MoIr3Mn2 (C2/m) by DFT (r2SCAN) (remark: not the ground state; doubtful: a reported test of magnetic order or of stability may not show what is said of it) -> magnetic moment 0.9 μB/atom
L21 Ni2CuSn, under uniaxial strain of +1.5% in the [001] direction by SevenNet-l3i5 (machine-learned potential) -> volume 13 Å³/atom [measured: unstrained Ni2CuSn (Fm-3m): volume 13.05 Å³/atom (diffraction)]
C7H4BrNO (P21) by evGW0@r²SCAN -> calculated smallest direct gap 5.479 eV
TiMo2Al2 (P4/mbm), (110) biaxial strain, ε_∥ = -3.6%, ε_⊥ = 0 by DFT (PBEsol) -> density of states within about 0.2 eV of the Fermi level 0.368 states/eV per atom, energy relative to the unstrained cell 58.38 meV/atom, mean in-plane stress, positive in tension -18.56 GPa